Calculated properties

IrSb in P63/mmc, +3.6% strain applied along the [1-100] axis; HSE06; lowest ω_opt(Γ) (< 0 if imaginary) 20.17 cm^-1
cubic SrCl2, -1.6% strain applied along the [110] axis; MACE-MPA-0+D3(BJ) (machine-learned potential); average volume per atom 27.9 Å³/atom; vs measured: unstrained SrCl2 (Fm-3m): volume = 28.23 Å³/atom (diffraction)
ordered Cs2Se0.5Te0.5 in P4/mmm; r2SCAN; me* 0.34 m0
ordered BaAl1.5Ga0.5O4 in P1; DD-RSH-CAM; computed energy band gap 7.57 eV
LaCo2Ga in R-3m; TPSS; magnetic moment 0.57 Bohr magnetons per atom
TaMoRh6 in P-6m2; SevenNet-0 (machine-learned potential); stiffness matrix element C44 50.49 GPa; ν (Hill average) 0.392; longitudinal sound velocity vl (polycrystalline) 5.065 km s⁻¹; transverse sound velocity vt of the polycrystalline aggregate 2.132 km s⁻¹; elastic-constant Debye temperature TD 292.9 K
HfSnGe2O8 in Cmmm; PBEsol; E_form -2.18 eV atom⁻¹
CaPb4Se4S in I4/m; PBEsol; harmonic mean of the directional hole effective masses 0.254 m0; Hill-averaged shear modulus GH 29.81 GPa; Young's modulus (Voigt–Reuss–Hill average) 75.69 GPa; stiffness matrix element C11 119.4 GPa; stiffness matrix element C12 29.57 GPa; stiffness matrix element C13 14.14 GPa
stannite Cu2ZnGeS4 in I-42m; LDA; computed lowest direct band-gap energy E_dir 0.411 eV; vs measured: band gap = 2.25 eV (stannite, 300 K, direct)
Mg4ZnSe2Te3 in R3m; PBEsol; E_form -0.83 eV atom⁻¹
WMoPtAl in F-43m; HISS; average volume per atom 15.0 Å³/atom
NaIF6 in R-3; PBEsol+SOC; E_form -1.96 eV atom⁻¹
YPdGe2 in R-3m; RPA@r2SCAN; E_form -0.74 eV atom⁻¹
ZrCu2Ga in Fm-3m; LDA; average volume per atom 14.1 Å³/atom
Ca2PtInN in P4/mmm; PBEsol; K0 69 GPa
ZrTa5 in Cmmm; HSE06; computed energy band gap 0.00 eV
Be2Sn2BiSb3 in C2; HSE06; computed lowest direct band-gap energy E_dir 0.702 eV
B2 PdAl in Pm-3m, -1.2% biaxial strain in the (001) plane; r2SCAN+rVV10; DOS near EF (about ±0.2 eV) 0.299 states/eV per atom; avg. Fermi velocity vF 10.97 10⁵ m/s
MgSc2Ru in P4/mmm, using the MgSc2Zr cell parameters; r2SCAN (remark: without LO-TO splitting); highest Γ-point phonon frequency 267 cm^-1
Sb2S2Se in R-3m; CHGNet 0.3.0+D3(BJ) (machine-learned potential) (remark: without LO-TO splitting); highest Γ-point phonon frequency 313 cm^-1
InTl2 in I4/mmm; RPA@r2SCAN (remark: doubtful: it includes the strain energy of another functional's geometry); E_form 0.02 eV atom⁻¹
B2NP in P-4m2, biaxially strained by -1.5% in the (110) plane; PBEsol; E_strained − E_unstrained 6.819 meV atom⁻¹; mean biaxial stress (tension positive) -8.623 GPa
Ti2V3Mn in R-3m; HSE06; computed energy band gap 0.00 eV
Zr6CN5 in R32; r2SCAN; DOS near EF (about ±0.4 eV) 0.566 states/eV per atom
AuBiO2 in P21/m; PBEsol; lattice constant a 6.400 Å; b 3.626 Å; unit cell dimension c 6.595 Å; density 10.62 g/cm³; average nearest-neighbor distance 2.060 Å; lattice angle β of the conventional cell 116.5 deg
ordered ZrSSe0.5Te0.5 in P3m1, biaxially strained by +1% in the (0001) plane; HSE06+D3(BJ); average volume per atom 23.9 Å³/atom
Y3O in P6322, using the Sc3O cell parameters; PBEsol; resistivity ρ at 300 K 71.9 micro-ohm cm
CNH6F in R3m, +0.5% biaxial strain in the (0001) plane; PBEsol+D3(BJ); E_strained − E_unstrained 0.058 meV atom⁻¹; mean biaxial stress (tension positive) 0.237 GPa
TiMo2B4 in Immm; rMS-RPBEl; E_form -0.72 eV atom⁻¹
ThCr2Si2-type SrCo2Si2 in I4/mmm, biaxially strained by -1% in the (001) plane; MACE-MPA-0 (machine-learned potential); E_strained − E_unstrained 1.206 meV atom⁻¹; mean biaxial stress (tension positive) -1.123 GPa
WRhCu2 in P4/mmm; PET-MAD-S 1.6 (machine-learned potential) (remark: without LO-TO splitting); highest Γ-point phonon frequency 213 cm^-1
Sc6In3PN2 in C2/m; optB86b-vdW (remark: doubtful: it includes the strain energy of another functional's geometry); E_form -1.17 eV atom⁻¹